First-principles data

[HSE] MgRuIrSn (space group F-43m): average DOS within approximately ±0.2 eV of the Fermi level = 0.216 states/eV per atom, average electron speed at the Fermi level = 11.24 10⁵ m/s
[r²SCAN] TaCu5 (space group P-62m, no. 189): average DOS within approximately ±0.2 eV of the Fermi level = 0.399 states/eV per atom
[MGGAC] VB3 (space group R-3m, no. 166): average DOS within approximately ±0.2 eV of the Fermi level = 0.154 states/eV per atom
[GGA-PBEsol] Co2Pt2PdNi (space group P4mm, no. 99): average DOS within approximately ±0.2 eV of the Fermi level = 1.099 states/eV per atom, spin polarisation near the Fermi level = -59.95 %, highest spin moment of any atom = 1.891 μ_B, orbital magnetic moment μL of the most magnetic species = 0.084 μ_B
[rSCAN] CaAuZn2Ga (space group I4mm, no. 107): average DOS within approximately ±0.2 eV of the Fermi level = 0.438 states/eV per atom
[LDA] Zr2CoNiSi2 (space group C2/m, no. 12): average DOS within approximately ±0.2 eV of the Fermi level = 0.604 states/eV per atom
[HISS] ZnAl2C (space group R-3m, no. 166): average DOS within approximately ±0.2 eV of the Fermi level = 0.137 states/eV per atom
[BEEF-vdW] Co3Mn (space group P-6m2) (remark: doubtful): average DOS within approximately ±0.2 eV of the Fermi level = 1.216 states/eV per atom, average electron speed at the Fermi level = 2.886 10⁵ m/s, spin polarisation near the Fermi level = -14.90 %, highest spin moment of any atom = 1.619 μ_B [experimental value: Co0.75Mn0.25 (alloy, Fm-3m): ordered moment 0.6 μB (for Co, average moment)]